We ran r²SCAN on ZrGeSb (P4/nmm) (+1% axial strain in the [001] direction) and found that its volume per atom is 21 Å³ per atom. When Ni<sub>2</sub>PtSe<sub>6</sub> (R-3) is calculated with r2SCAN+D3(BJ), the volume per atom is 19 Å³ per atom. When Pb<sub>5</sub>S<sub>3</sub>Se<sub>2</sub> (R-3m) (-1.5% axial strain in the [0001] direction) is calculated with CAM-B3LYP, the volume per atom is 28 Å³ per atom. We ran SevenNet-l3i5 (machine-learned potential) on PbN3Cl (P21/m) (+0.8% [001] uniaxial strain) (remark: doubtful: it relaxed to a cell whose proportions differ from the given one's by over 8%) and found that its volume per atom is 18 Å³ per atom. When WC-type NbN (-2% axial strain in the [11-20] direction) is calculated with GGA-PBEsol, the volume per atom is 11 Å³ per atom. When unstrained NbN (P-6m2) is measured, the volume is 10.44 Å³/atom (diffraction). We ran vdW-DF-cx on TaPtGe (P2<sub>1</sub>/m) and found that its volume per atom is 16 Å³ per atom. When CsMg<sub>4</sub>PAs<sub>2</sub> (P4/mmm) (pressurized to 4.5 GPa) is calculated with r²SCAN, the volume per atom is 23 Å³ per atom. When Ga<sub>3</sub>Al<sub>5</sub>P<sub>8</sub> (P3m1) is calculated with GGA-PBEsol, the volume per atom is 20 Å³ per atom. We ran GGA-PBEsol on Ti<sub>3</sub>NbCN<sub>3</sub> (R3m) and found that its volume per atom is 10 Å³ per atom. When CdZn<sub>5</sub>Se<sub>2</sub>Te<sub>4</sub> (P3m1) is calculated with r²SCAN, the volume per atom is 28 Å³ per atom. When Zn<sub>2</sub>SnO<sub>4</sub> (Imma) is calculated with HSE06, the volume per atom is 12 Å³ per atom. We ran HSE06 on Ca3NF3 (P21/m) and found that its volume per atom is 15 Å³ per atom.